Calculated properties

Task: estimate the DFT (PBEsol) result for Sr4CdTl3 in I4/mmm.
Answer: shear modulus of elasticity 18 GPa and Young's modulus 46 GPa

Task: estimate the r2SCAN meta-GGA result for sulvanite Cu3NbS4 in P-43m.
Answer: calculated density 4.14 g/cm³ and E_compound − E_competing phases -59 meV/atom

Task: estimate the r2SCAN meta-GGA result for the (111) surface of Sr2RuTaO6 in P4/mmm.
Answer: surface energy 1.2 J/m²

Q: What does r2SCAN meta-GGA give for cubic antiperovskite lithium oxybromide?
A: The mean atomic volume is 12 Å³ per atom.
Measurements on it find a volume of 13.35 Å³/atom (diffraction).

Q: What does r2SCAN meta-GGA give for fluoborite (Mg3(BO3)F3)?
A: The calculated density is 3.02 g/cm³, the E_compound − E_competing phases is -21 meV/atom and the energy of cohesion is 5.59 eV per atom.
As measured, Mg3(BO3)F3 (P63/m) has a density of 2.98 g/cm³ (fluoborite, natural mineral).

Task: estimate the r2SCAN meta-GGA result for monoclinic Sr2CdWO6.
Answer: enthalpy of formation -2.6 eV per atom

Q: What does r2SCAN meta-GGA give for Ti5Tl in R32, #155?
A: The shear modulus of elasticity is 56 GPa and the Young's modulus is 145 GPa.

Q: What does r2SCAN+U give for LiNiVO4 (lithium nickel vanadate) in P4122, #91 (remark: the magnetic order is undecided)?
A: The net magnetization is 0.3 Bohr magnetons per atom.

Task: estimate the r2SCAN+D4 result for Ta2AsS10 in P21212.
Answer: calculated energy band gap 0.9 eV

Task: estimate the HSE06, harmonic result for Cu2ZnGeTe3S in Cm, #8.
Answer: ZPE (HSE06) 27.1 meV/atom, phonon ω_min over cell-doubling q (HSE06, < 0 if imaginary) 40 cm^-1, highest phonon wavenumber from the HSE06 hybrid functional 334 cm^-1, average force constant of tellurium (HSE06) 126 N/m and average vibrational frequency of Te (HSE06) 117 cm^-1

Task: estimate the Boltzmann equation in r2SCAN+U result for inverse spinel nickel ferrite in Imma, #74 (remark: without scattering by spins).
Answer: κ_lat anisotropy ratio (max/min) at room temperature from BTE calculations using r2SCAN with a Hubbard U correction 1.08, lattice thermal conductivity along the least conductive direction at room temperature (BTE, r2SCAN+U) 27.84 W/m-K, directionally averaged κL at room temperature (BTE, r2SCAN+U) 29.12 W/m-K and mean phonon thermal conductivity κph at room temperature and 50 nm grain size calculated using r2SCAN with a Hubbard U correction 9.1 W/m-K
In experiments on NiFe2O4 (Fd-3m), the thermal conductivity is 12.3 W/(m K) (polycrystal, 93.3% dense, 300 K, laser flash diffusivity).

Task: estimate the HSE06 hybrid DFT result for CdAlSbS in R3m, #160.
Answer: Nv*K* (electrons, HSE06) 1, smallest principal electron effective mass (HSE06) 0.14 m0, me* (HSE06, heaviest direction) 0.21 m0, minimum vertical separation between the two lowest conduction bands near the CBM (HSE06) 1.77 eV, assured Nv*K* for electrons (HSE06) 1 and assured HSE06 electron DOS effective mass 0.18 m0

Q: What does r2SCAN meta-GGA give for the (211) surface of Nb6Si5 in Ibam?
A: The surface energy is 2.3 J/m².

Task: estimate the DFT (PBEsol) result for CaCuIn2(170) surface in Cmcm, #63.
Answer: surface energy 0.8 J/m²

Task: estimate the r2SCAN meta-GGA result for Cd3Ru2O9 in P-1, #2.
Answer: calculated density 6.06 g/cm³, E_compound − E_competing phases 129 meV/atom and energy of cohesion 3.96 eV per atom

Task: estimate the r2SCAN+rVV10 result for β-Ti3Au(110) surface.
Answer: work function φ 4.0 eV

Task: estimate the r2SCAN meta-GGA result for Nd2Rh4Sn3(111) surface in Cmce, #64.
Answer: work function φ 3.4 eV

Q: What does r2SCAN+rVV10 give for AgCd2GaTe4 in I-42m, #121?
A: The net magnetization is 0.0 Bohr magnetons per atom.

Task: estimate the r2SCAN meta-GGA result for Hf5VSi4(100) surface in P4/m, #83.
Answer: surface energy 2.3 J/m²

Task: estimate the r2SCAN meta-GGA result for Sc6GeSe5 in C2/m.
Answer: r2SCAN resistivity of a square wire of width 8 nm at room temperature, including any spin-orbit correction 50.2 uOhm cm, electron transport relaxation time τtr at room temperature (Drude model, r2SCAN, incl. any SOC correction) 9.7 fs, Ziman resistivity ρe-ph at T = 77 K (r²SCAN plus SOC correction, if any) 4.11 uOhm cm, Drude plasma frequency from r2SCAN, SOC-corrected where applicable 4.13 eV, temperature coefficient of the phonon-limited resistivity at room temperature (r2SCAN, with any spin-orbit correction) 0.368 % per K and maximum-to-minimum directional resistivity ratio from r2SCAN with any spin-orbit coupling correction 1.18

Q: What does r2SCAN meta-GGA give for YZnSi in P63/mmc, #194?
A: The mean atomic volume is 20 Å³ per atom.

Task: estimate the r2SCAN meta-GGA result for AcMgPb in I4/mmm, #139.
Answer: calculated energy band gap 0.0 eV

Q: What does r2SCAN meta-GGA give for Cs2In6Ge3Te14 in P-3m1?
A: The bulk elastic modulus is 16 GPa.

Q: What does r2SCAN meta-GGA give for ErZrMn4Si4 in P4/mmm, #123?
A: The mean atomic volume is 15 Å³ per atom.